Calculated properties

1. Ba₆ZrO₈ (space group Fm3̄m): SOGGA calculated energy band gap 2.70 eV
2. ScAlN₂ (space group I4₁/amd): TM calculated energy band gap 0.98 eV
3. Mg₄Te₃S (space group Cm): evGW0@r2SCAN calculated energy band gap 3.40 eV
4. In2AlP2As (space group P3m1), -0.5% biaxial strain in the (0001) plane: r2SCAN+D3(BJ) calculated energy band gap 1.47 eV
5. BaAuSi₂P₃ (space group P2₁/m): AM05 calculated energy band gap 0.76 eV
6. rhombohedral indium monoselenide: MVS calculated energy band gap 1.71 eV [experiment: band gap = 1.26 eV (300 K, Photoluminescence)]
7. Sn₇GeAs₈Se₈ (space group P2), at 3 GPa: PBEsol+D3(BJ) calculated energy band gap 0.96 eV
8. In₃Al₂N₅ (space group I4̄m2): hybrid DFT (HSE06) calculated energy band gap 1.55 eV [experiment: Al0.40In0.60N (alloy, P63mc): optical gap = 2.3 eV (film, 298 K, apparent gap, high residual carrier concentration, optical transmittance)]
9. Zr2HfNbSe8 (space group C2/m), +1% biaxial strain in the (100) plane: DFT (r2SCAN) calculated energy band gap 0.00 eV
10. ScAlPAs (space group R3m), +0.5% biaxial strain in the (11-20) plane: B1WC calculated energy band gap 1.66 eV
11. GaAl₂P₃ (space group Imm2): hybrid DFT (HSE06) calculated energy band gap 2.29 eV
12. Ba₂ZnCu (space group P4/mmm), on the lattice of Ba2AuCu: MS1 calculated energy band gap 0.00 eV
13. aluminum nitride (AlN) (space group Fm3̄m), -3.6% biaxial strain in the (001) plane: HISS calculated energy band gap 6.68 eV [experiment: unstrained AlN (wurtzite, P63mc): band gap = 6.1 eV (0 K)]
14. ScHfAl4 (space group F-43m): DFT (PBEsol) calculated energy band gap 0.00 eV
15. PtCu₃Ag₂ (space group P3̄m1), on the lattice of NiCu3Ag2: hybrid DFT (HSE06) calculated energy band gap 0.00 eV
16. Rh₆Cu₃SnSi₂ (space group Immm): hybrid DFT (HSE06) calculated energy band gap 0.00 eV
17. TiP (space group P-6m2): PBEsol+DMFT calculated energy band gap 0.00 eV
18. ZnSnP2 (space group R3m): hybrid DFT (HSE06) calculated energy band gap 0.47 eV [experiment: ZnSnP2 (I-42d): band gap = 1.66 eV (298 K, direct)]
19. Zn2SnO4 (space group I41/amd), at 9 GPa: hybrid DFT (HSE06) calculated energy band gap 2.78 eV
20. CuTlI₄ (space group I4̄): hybrid DFT (HSE06) calculated energy band gap 1.28 eV
21. BaCaAg₂P₂ (space group P3̄m1): HISS+SOC calculated energy band gap 0.75 eV
22. bismuth tantalate (BiTaO₄) (space group Cm): DD-PBE0 calculated energy band gap 4.55 eV [experiment: BiTaO4 (phase not stated): band gap = 2.7 eV]
23. Y₂ScInN₄ (space group P4/mmm), -1.5% biaxial strain in the (001) plane: HSEsol calculated energy band gap 0.72 eV
24. lithium peroxide (LiO) (space group P4₂/mnm), -3% biaxial strain in the (001) plane: TASK calculated energy band gap 4.81 eV [experiment: unstrained LiO (P63/mmc): optical gap = 3.0 eV (powder, 295 K, UV/Vis diffuse reflectance)]
25. Mg₂Pd₃Sb (space group P3̄m1), +2.4% biaxial strain in the (0001) plane, other dimensions held: HSEsol calculated energy band gap 0.00 eV
26. beta-lead monoxide, -1% biaxial strain in the (100) plane: rVV10 calculated energy band gap 1.86 eV [experiment: unstrained PbO (Pbcm): band gap = 2.7 eV (at an unstated temperature)]
27. RbCsMgBrCl3 (space group I4mm), +1% biaxial strain in the (001) plane: PBEsol+D3(BJ)+SOC calculated energy band gap 4.63 eV
28. ZrHf₂S₃Se₃ (space group P3m1), on the lattice of ZrPt2S3Se3: HSE06+D3(BJ) calculated energy band gap 0.21 eV
29. Y₂RhGe (space group Amm2): hybrid DFT (HSE06) calculated energy band gap 0.00 eV
30. tungsten(VI) oxide (WO₃) (space group Pm3̄m), +2.25% shear strain between [001] and [110]: DFT (LDA) calculated energy band gap 0.55 eV [experiment: unstrained WO3 (P21/c): band gap = 2.7 eV]
31. CdRhPdZn (space group F-43m), on the lattice of MgRhPdZn: rSCAN calculated energy band gap 0.00 eV
32. La₃TlZn₂ (space group P3̄m1): DFT (r2SCAN) calculated energy band gap 0.00 eV